Calculated properties

## TlPb2Cl5 (P2_1/c, no. 14)
r2SCAN+rVV10 results
volume: 27.1 Å³/atom
measured: volume = 27.68 Å³/atom (diffraction)

## HfTi2Hg4 (I4mm, no. 107)
r2SCAN meta-GGA results
volume: 19.6 Å³/atom

## Ir4Si5 (P2_1/m, no. 11)
r2SCAN meta-GGA results
formation energy: -0.72 eV/atom

## CdI2-type TiTe2, (0001) facet
r2SCAN+rVV10 results
work function: 5.03 eV
measured: TiTe2 (1T-CdI2 type, P-3m1): work function = 5.5 eV ((001) face, very-low-energy electron diffraction)